Simulation summary

| Compound | Space group | Case | Method | Volume [Å³/atom] | lab value |
|---|---|---|---|---|---|
| MgO | - | - | PBE | 9.6 | volume = 9.33 Å³/atom (diffraction) |
| WN | P63/mmc | - | PET-OMat-S (machine-learned potential) | 10.3 | WN (P-6m2): volume = 10.23 Å³/atom (diffraction) |
| W3C | Pnma | - | PET-OMat-S (machine-learned potential) | 13.2 | - |
| WC-type HfS | P-6m2 | - | MACE-MPA-0 (machine-learned potential) | 17.2 | - |
| MgSnAs2 | R3m | -1.5% strain applied along the [11-20] axis | PET-MAD-S 1.6 (machine-learned potential) | 27.7 | - |
| marcasite-type CuSe2 | - | -1.6% biaxial strain parallel to (001) | PBEsol | 18.6 | unstrained CuSe2 (Pnnm): volume = 19.43 Å³/atom (diffraction) |
| TaSiC2 | P3m1 | - | PBEsol | 12.2 | - |
| ordered Sn0.5Ge0.5Sb2Se4 | Cm | +1.5% biaxial strain parallel to (010) | PBEsol | 27.6 | - |
| rhombohedral Sb | R-3m | -2% biaxial strain parallel to (0001) | LDA | 29.2 | unstrained Sb (R-3m): volume = 30.20 Å³/atom (diffraction) |
| BiBr3 | P21/c | - | r²SCAN+rVV10 | 35.3 | volume = 33.01 Å³/atom (diffraction) |
| ordered Sc0.25In0.25Al0.5N | P2/m | +2% biaxial strain parallel to (001) | PBE | 10.7 | - |
| MgZn5O6 | P-4m2 | - | PBE | 12.3 | - |